Crystal; Space group; Case; Theory; Remark; Result; measured
trigonal Al₄TeSe₂S; P3m1, no. 156; -; r2SCAN+D3(BJ); -; "GH 18.69 GPa; polycrystalline Young's modulus (Hill) 46.35 GPa; C11 97.94 GPa; C12 25.85 GPa; C13 8.56 GPa"; -
tetragonal niobium oxyphosphate (NbPO₅); P4/nmm, no. 129; -; PET-OMat-S (machine-learned potential); without LO-TO splitting; highest-frequency Γ mode without LO–TO splitting 1129 cm⁻¹; -
orthorhombic WHfSiGeO₈; Imm2, no. 44; -; SevenNet-0 (machine-learned potential); -; V/N 11 Å3/atom; -
monoclinic W₂Se₃S; Cm, no. 8; under biaxial strain of +0.8% in the (001) plane; r2SCAN+D3(BJ); -; "d_max from W to its first coordination shell 2.539 Å; lattice strain perpendicular to the (001) planes -0.446 %"; -
GaIn2P3; Cmcm; -; PET-MAD-S 1.6 (machine-learned potential); without LO-TO splitting; highest-frequency Γ mode without LO–TO splitting 345 cm⁻¹; -
monoclinic AlCrBaO₄; C2, no. 5; -; PBE+U; -; enthalpy of formation -2.9 eV atom⁻¹; -
tetragonal AlTlSb₂; P4̄m2, no. 115; -; DFT-LDA; -; bulk modulus B 47 GPa; -
1T-HfS2; P-3m1; -; DFT-LDA; -; V/N 21 Å3/atom; -
GaAl2P3; Cmc21; Cmc21 order with 56% unlike pairs; DFT (PBE); -; "ρ 2.870 g/cm3; average nearest-neighbor distance 2.381 Å; a 3.889 Å; b-axis length 20.18 Å; unit-cell edge length c 6.388 Å"; -
rhombohedral InHg; R3̄m, no. 166; -; DFT (PBE); -; "ρ 9.653 g/cm3; average nearest-neighbor distance 3.119 Å; a 3.723 Å; unit-cell edge length c 13.56 Å; ⟨dNN⟩ (Hg site, 12-fold coordination) 3.421 Å"; a = 3.572, c = 13.168 Å (diffraction)
hexagonal PbHgSc₄; P6̄m2, no. 187; -; SevenNet-0 (machine-learned potential); -; bulk modulus B 69 GPa; -
rhombohedral PdCaF₆; R3̄, no. 148; under biaxial strain of -1% in the (0001) plane; DFT (PBE); -; calculated band-gap energy 2.2 eV; -
GaBNAs; P-6m2; -; HSE03; -; calculated band-gap energy 0.4 eV; -
monoclinic NbTaAsP; Cm, no. 8; +0.75% uniaxial strain parallel to [010]; DFT (PBEsol); -; calculated band-gap energy 0.0 eV; -
h-boron nitride; -; shear strain of +3.38% between the [112̄0] and [11̄00] directions; DFT (PBE); doubtful; directional harmonic mean hole mass ⟨1/mh*⟩⁻¹ 0.953 m₀; -
orthorhombic GaIn₂As₃; Imm2, no. 44; shear strain of +6.75% between the [001] and [100] directions; DFT (PBE); without LO-TO splitting; highest-frequency Γ mode without LO–TO splitting 236 cm⁻¹; -
trigonal CrZrHfN₃; P3m1, no. 156; -0.75% uniaxial strain parallel to [11̄00]; PET-OMat-S (machine-learned potential); -; "elastic strain energy 0.635 meV per atom; axial stress under uniaxial loading (tensile positive) -2.564 GPa"; -
trigonal ZnCd₂Se₃; P3m1, no. 156; under biaxial strain of -1.5% in the (112̄0) plane; PET-OMAD-S (machine-learned potential); -; V/N 26 Å3/atom; -
TiSO5; Pnma; +1.6% biaxial strain in the (001) plane; DFT (PBEsol); doubtful; electron effective mass m* 1.04 m₀; -
orthorhombic Ti₃Pt₂Nb; Pmc2₁, no. 26; -; PET-OMat-S (machine-learned potential); -; enthalpy of formation -0.6 eV atom⁻¹; -
monoclinic MoW₂Si₆; C2/m, no. 12; +0.75% uniaxial strain parallel to [100]; PET-OMat-S (machine-learned potential); -; "elastic strain energy 0.986 meV per atom; axial stress under uniaxial loading (tensile positive) 3.074 GPa"; -
cubic RuPbO₃; Pm3̄m, no. 221; -; DFT (PBE); -; "D(E) averaged from about 0.2 eV below to about 0.2 eV above EF 0.541 states/eV per atom; near-EF spin polarization -8.33 %; highest spin moment of any atom 1.023 μB"; -
rhombohedral Ag₂FI; R3̄m, no. 166; -; DFT (PBE); -; "ρ 7.242 g/cm3; average nearest-neighbor distance 2.729 Å; a 4.313 Å; unit-cell edge length c 15.44 Å; ⟨dNN⟩ (I site, 6-fold coordination) 3.037 Å"; -
trigonal Ga₂SbB₃As₆; P3m1, no. 156; -; rev-vdW-DF2; -; "ρ 5.810 g/cm3; average nearest-neighbor distance 2.269 Å; a 3.536 Å; unit-cell edge length c 19.62 Å; ⟨dNN⟩ (Sb site, 6-fold coordination) 2.895 Å"; -